Simulation summary

Formula, Space group, Case, experimental value, Theory, Result
ZrTaGe2, R-3m, -, -, PBEsol, lattice constant a 3.747 Å; lattice constant c 18.35 Å; density 9.320 g/cm³; mean distance to the nearest neighbour 2.629 Å
beta-cristobalite silica, No. 122, biaxially strained by +3% in the (001) plane, "unstrained SiO2 (crystalline silica): density 2.66 g/cm³; unstrained SiO2 (β-cristobalite, I-42d): a = 5.07, c = 7.17 Å", r2SCAN, lattice constant a 5.114 Å; lattice constant c 7.252 Å; density 2.104 g/cm³; mean distance to the nearest neighbour 1.612 Å; shortest distance from Si to its first shell of neighbours 1.612 Å; longest distance from Si to its first shell of neighbours 1.612 Å
CsCl-type RuGa, -, external pressure of 4.5 GPa, "RuGa (CsCl type, Pm-3m) at ambient pressure: a = 3.01 Å", PBEsol, lattice constant a 2.971 Å; density 10.82 g/cm³; mean distance to the nearest neighbour 2.573 Å; shortest distance from Ru to its first shell of neighbours 2.573 Å; longest distance from Ru to its first shell of neighbours 2.573 Å; change in volume -1.887 %
antifluorite potassium selenide, -, external pressure of 2 GPa, "K2Se (Fm-3m) at ambient pressure: density 2.29 g/cm³; K2Se (antifluorite, Fm-3m) at ambient pressure: a = 7.676 Å", PBEsol, lattice constant a 7.370 Å; density 2.607 g/cm³; mean distance to the nearest neighbour 3.191 Å; shortest distance from K to its first shell of neighbours 3.191 Å; longest distance from K to its first shell of neighbours 3.191 Å; change in volume -8.863 %
LiI, Fm-3m, -, "a = 6 Å (rock salt, X-ray diffraction), density 4.06 g/cm³ (activated scintillator)", PBEsol, lattice constant a 5.902 Å; density 4.324 g/cm³; mean distance to the nearest neighbour 2.951 Å; mean distance from I to its 6 nearest neighbours 2.951 Å
rock-salt lithium chloride, No. 225, -, "a = 5.13 Å (rock-salt (B1), 298 K), density 2.068 g/cm³ (rock-salt, 298 K)", PBEsol, lattice constant a 5.073 Å; density 2.157 g/cm³; mean distance to the nearest neighbour 2.536 Å; shortest distance from Li to its first shell of neighbours 2.536 Å; longest distance from Li to its first shell of neighbours 2.536 Å
3C-SiC, F-43m, -, "a = 4.36 Å (β, cubic, 300 K), density 3.2 g/cm³ (cubic, 298 K)", PBEsol, lattice constant a 4.364 Å; density 3.203 g/cm³; mean distance to the nearest neighbour 1.890 Å; shortest distance from C to its first shell of neighbours 1.890 Å; longest distance from C to its first shell of neighbours 1.890 Å
β-zirconium nitride chloride, -, -, "a = 3.605, c = 27.672 Å (single crystal, single-crystal X-ray diffraction)", PBE+D3(BJ), lattice constant a 3.602 Å; lattice constant c 27.53 Å; density 4.533 g/cm³; mean distance to the nearest neighbour 2.335 Å; shortest distance from Cl to its first shell of neighbours 2.749 Å; longest distance from Cl to its first shell of neighbours 3.064 Å
Sr₂Bi intermetallic, No. 139, -, "a = 5.01, c = 17.68 Å (La2Sb type, X-ray diffraction), density 5.75 g/cm³ (La2Sb type, X-ray diffraction)", r2SCAN, lattice constant a 5.124 Å; lattice constant c 18.06 Å; density 5.381 g/cm³; mean distance to the nearest neighbour 3.439 Å; mean distance from Sr to its 5 nearest neighbours 3.598 Å
ZrPtGe (zirconium platinum germanide), No. 216, biaxially strained by +2% in the (111) plane, -, PBEsol, lattice constant a 6.179 Å; density 10.11 g/cm³; mean distance to the nearest neighbour 2.632 Å; shortest distance from Ge to its first shell of neighbours 2.624 Å; longest distance from Ge to its first shell of neighbours 2.693 Å; strain normal to the (111) plane -1.540 %
WRu₂Al intermetallic, No. 225, -, -, PBEsol, lattice constant a 6.069 Å; density 12.27 g/cm³; mean distance to the nearest neighbour 2.628 Å
delta-AuSn, No. 194, biaxially strained by +1.6% in the (11-20) plane, "unstrained AuSn (NiAs type, P63/mmc): a = 4.32 Å; unstrained AuSn (P63/mmc): density 11.833 g/cm³ (287.8 K, specific gravity of alloy at this composition)", PBEsol, lattice constant a 4.365 Å; lattice constant c 5.623 Å; density 11.52 g/cm³; mean distance to the nearest neighbour 2.837 Å; shortest distance from Au to its first shell of neighbours 2.811 Å; longest distance from Au to its first shell of neighbours 2.872 Å